Calculated properties

compound  symmetry  case  functional  remark  result  observed
rhombohedral CdCl2  R-3m, no. 166  +1.5% biaxial strain in the (0001) plane  DFT (LDA)  -  V/N 23.6 Å3/atom  unstrained CdCl2 (R-3m): volume = 24.94 Å³/atom (diffraction)
monoclinic FeKTe2  C2/c, no. 15  -  DFT-PBE  -  lattice constant a 7.791 Å; b 12.68 Å; c lattice constant 5.930 Å; crystal density 4.313 g/cm³; average nearest-neighbor distance 2.809 Å; lattice angle β of the conventional cell 113.0 °  -
Fe4Ni  I4/mmm  -  MEAM (force field)  -  wavenumber of the lowest-lying optical phonon at the Brillouin zone centre (negative if imaginary) 165.2 cm⁻¹  -
TiO2 (anatase)  -  -1.5% uniaxial strain along [001]  DFT (r2SCAN)  -  strain energy E_s 1.302 meV/atom; uniaxial stress σ (positive in tension) -1.838 GPa  -
TiMoSe3Te  -  two-dimensional (2D) nanosheet  DFT-PBEsol  -  average nearest-neighbor distance 2.551 Å; thickness excluding van der Waals radii 3.489 Å; lattice constant a 3.404 Å; b 5.861 Å; average nearest-neighbor distance at the 6-coordinate Mo site 2.603 Å  -
hexagonal Mn2Ba2Sb2O  P63/mmc, no. 194  +2% biaxial strain in the (0001) plane, other dimensions held  DFT-PBEsol  doubtful  N(E) within ~0.4 eV of E_F 0.449 states/eV per atom  -
HfMoO5  Pm  -3% uniaxial strain along [100]  GW (G₀W₀@PBE)  -  calculated minimum direct band gap 1.797 eV  -
hexagonal SnGe  P63mc, no. 186  +2.4% uniaxial strain along [0001]  DFT-PBEsol  -  lattice constant a 4.294 Å; c lattice constant 7.257 Å; crystal density 5.484 g/cm³; average nearest-neighbor distance 2.650 Å; minimum first-shell distance around Sn 2.650 Å; longest Sn–neighbour distance in the first coordination sphere 2.692 Å  -
trigonal Al2InBP4  P3m1, no. 156  +1.5% uniaxial strain along [0001]  PET-OMAD-S (machine-learned potential)  -  strain energy E_s 2.461 meV/atom; uniaxial stress σ (positive in tension) 2.706 GPa  -
monoclinic TiHfO4  P21/m, no. 11  -  DFT (r2SCAN)  -  V/N 18.5 Å3/atom  -
trigonal AlInN2  P3m1, no. 156  -1.5% uniaxial strain along [0001]  hybrid DFT (HSE06)  -  calculated minimum direct band gap 1.837 eV  Al0.5In0.5N (alloy, wurtzite, P63mc): optical gap = 2.56 eV (film, sputtered on sapphire, degenerate n-type 10^20-10^21 cm-3, Burstein-Moss shifted)
VTaNb2N4  P3m1  P3m1 order with 9% unlike pairs  DFT (r2SCAN)  -  N(E) within ~0.4 eV of E_F 0.139 states/eV per atom  -
monoclinic ZrHf5CN5  Cm, no. 8  -1.6% uniaxial strain along [001]  PET-OMat-S (machine-learned potential)  -  V/N 11.8 Å3/atom  -
monoclinic Sn4CuAu3  P2/m, no. 10  -3% uniaxial strain along [001]  DFT (r2SCAN)  -  lattice constant a 5.491 Å; b 4.404 Å; c lattice constant 7.196 Å; crystal density 10.78 g/cm³; average nearest-neighbor distance 2.747 Å; minimum first-shell distance around Sn 2.741 Å  -
beta-SnSe  -  +1.6% biaxial strain in the (010) plane  rev-vdW-DF2  without LO-TO splitting  ω_max(Γ) 164 cm⁻¹  -
Cu3Au-type Pt3Sc  -  -  DFT-PBE  -  B_0 198 GPa  -